DFT results

| Crystal | Symmetry | System | Functional | Remark | Result | experiment |
|---|---|---|---|---|---|---|
| Cr5Al2CN2 | R-3m | on the lattice of Ti5Al2CN2 | DFT-PBEsol | - | magnetic moment 0.75 μB/atom | - |
| rhombohedral InTlBr6 | R-3, no. 148 | - | DFT-r2SCAN | - | computed minimum vertical band gap 0.887 eV | - |
| Ca2In | Pnma | - | DFT (LDA) | - | volume per atom 29.6 Å³ per atom | volume 32.53 Å³/atom (diffraction) |
| monoclinic ordered WSe1.25Te0.75 | Cm, no. 8 | +3.6% uniaxial strain along [010] | SCAN | - | computed electronic band gap 0.86 eV | - |
| orthorhombic CsO2Cl | Cmcm, no. 63 | +3% biaxial strain in the (100) plane | mTASK | doubtful: the result may have an error that comes from the set-up or the analysis | electron effective mass 1.29 m₀ | - |
| tetragonal Ba2FeF6 | I4/mmm, no. 139 | - | SevenNet-0 (machine-learned potential) | - | Hill shear modulus 14.53 GPa; VRH Young's modulus 39.50 GPa; elastic modulus C11 85.61 GPa; elastic modulus C12 25.40 GPa; elastic modulus C13 35.91 GPa; elastic modulus C33 57.74 GPa | - |
| cubic Hf2Pt6C | Fm-3m, no. 225 | on the lattice of Hf2Rh6C | PET-OMat-S (machine-learned potential) | - | elastic modulus C11 447.1 GPa; elastic modulus C12 272.2 GPa; elastic modulus C44 -69.95 GPa | - |
| rhombohedral MgPb3Se2Te2 | R3m, no. 160 | - | DFT-HSE06 | - | lattice constant a 4.359 Å; cell parameter along the c axis 43.25 Å; ρ_calc 7.413 g/cc; mean distance to the closest neighbouring atom 3.028 Å; distance from lead to the closest atom in its first coordination shell 3.031 Å; longest Pb bond length in the first coordination shell 3.257 Å | - |